Computed values

HSE06 predicts that monoclinic Sn2Si3Ge3 [Pm] has a directionally averaged hole effective mass (harmonic mean) of 0.128 m0, a Voigt–Reuss–Hill shear modulus of 50.06 GPa, a Hill-averaged Young's modulus of 121.6 GPa, a highest Γ-point phonon frequency of the simulation cell of 401.3 1/cm, a formation energy referenced to the Pmn21 phases of SnGe3 and SnSi3 of 10.96 meV per atom and a νH of 0.214. PBEsol gives MgCdGe2As4 [I-4] (at 3 GPa) a lowest q = 0 optical phonon frequency ν_opt (minus sign if imaginary) of 40.67 1/cm. PBEsol+DMFT gives tetragonal NbZrGe2As2 [P4mm] (in the HfZrGe2As2 lattice) a largest screened d-shell local moment in the paramagnetic phase of 0.069 μ_B, a max. d-shell μ_inst of 1.717 μ_B and an effective mass enhancement of 1.029. r2SCAN+SOC gives orthorhombic Pb2GeSSe2 [Imm2] a calculated Eg of 0.4 eV. PBEsol gives trigonal Co2AlGe2 [P-3m1] (under biaxial strain of +2% in the (0001) plane, other dimensions fixed) a lowest q = 0 optical phonon frequency ν_opt (minus sign if imaginary) of 133.9 1/cm. PBEsol predicts that cubic Pd2InAl [Fm-3m] has a bulk modulus of 154 GPa. LDA predicts that orthorhombic Na2SnBr4 [Cmmm] has a calculated lowest direct bandgap of 2.568 eV. LDA predicts that monoclinic Ti5Al2 [C2/m] (at 6 gigapascals) has a mean atomic volume of 15 Å³/atom. HSE06 predicts that triclinic Cd3As2O8 [P-1] has a mean atomic volume of 15 Å³/atom. In experiments on Cd3As2O8 (P21/c), the volume is 13.91 Å³/atom (diffraction). r2SCAN+rVV10 gives ZrTiTe6 [Pm] a lowest q = 0 optical phonon frequency ν_opt (minus sign if imaginary) of 36.73 1/cm. r2SCAN gives Sr2AuBiO6 [C2/m] (+1.6% biaxial strain in the (010) plane) (remark: without LO-TO splitting) a highest phonon wavenumber at q = 0 (without LO–TO splitting) of 670 1/cm. revTPSS predicts that tetragonal PbGaAlTe4 [P4/nbm] has a directionally averaged hole effective mass (harmonic mean) of 0.441 m0. r2SCAN+D3(BJ) predicts that monoclinic HfTaTiSi6 [P2] has a formation energy per atom of -0.5 eV/atom. PET-MAD-S 1.6 (machine-learned potential) gives orthorhombic Ti2RhAl5 [Cmmm] a mean atomic volume of 15 Å³/atom. r2SCAN predicts that monoclinic Sn3SSe2 [C2/c] has a lowest q = 0 optical phonon frequency ν_opt (minus sign if imaginary) of -69.67 1/cm. Hartree-Fock predicts that hexagonal CsNdS2 [P63/mmc] has a mean atomic volume of 35 Å³/atom. PET-OMat-S (machine-learned potential) gives tetragonal HfPdCuSi2 [I-4m2] a bulk modulus of 155 GPa. HSE06 gives orthorhombic Ga3In2P4Sb [Imm2] (in the Ga3In2As4Sb lattice) a calculated Eg of 0.3 eV. r2SCAN predicts that orthorhombic V2Ag3Au5 [Amm2] has a theoretical density of 13.76 g cm⁻³, an avg. NN distance rNN of 2.821 angstrom, an a-axis lattice constant of 4.111 angstrom, a lattice parameter b of 4.104 angstrom, a unit-cell parameter c of 20.17 angstrom and a mean separation ⟨d⟩ between gold and its 12 closest neighbors of 2.906 angstrom. r2SCAN+SOC predicts that cubic Cs2KIrH6 [Fm-3m] has a directionally averaged hole effective mass (harmonic mean) of 8.393 m0. HISS+SOC predicts that tetragonal Na2CdSnTe4 [I-4] has a calculated lowest direct bandgap of 2.075 eV and a directionally averaged hole effective mass (harmonic mean) of 0.408 m0. OFR2 predicts that Nb2WB6 [R-3m] has a mean atomic volume of 9 Å³/atom. PBEsol gives trigonal BaAl2Ge2O8 [P-3] a bulk modulus of 82 GPa. rev-vdW-DF2 predicts that Zr6PtBiSb [P-6] has a calculated Eg of 0.0 eV. r2SCAN gives FePdPt2 [P4/mmm] (-1.5% uniaxial strain along [110]) a mean transverse normal strain of 0.487 %. HSE06 gives tetragonal KNa2VO4 [I-42m] (at 5 gigapascals) (remark: without LO-TO splitting) a highest phonon wavenumber at q = 0 (without LO–TO splitting) of 879 1/cm. r2SCAN gives orthorhombic HfTi2Au2NiAl3 [Amm2] (remark: doubtful) an electrical resistivity at 300 K of 116 μΩ cm. HSE06+D3(BJ) gives monoclinic Zr3S3SeTe2 [Cm] (-3% equibiaxial strain in (001)) a calculated Eg of 0.6 eV. r2SCAN gives trigonal InAl3P3Bi [P3m1] (at 3 gigapascals) a mean atomic volume of 23 Å³/atom. r2SCAN predicts that MnZrF6 [R-3] (remark: without LO-TO splitting) has a highest phonon wavenumber at q = 0 (without LO–TO splitting) of 639 1/cm. HSE06 predicts that monoclinic Pb3ZnSeTe3 [Pm] has a calculated Eg of 0.8 eV. r2SCAN predicts that Ba2GaTaO6 [Fm-3m] has a mean atomic volume of 13 Å³/atom.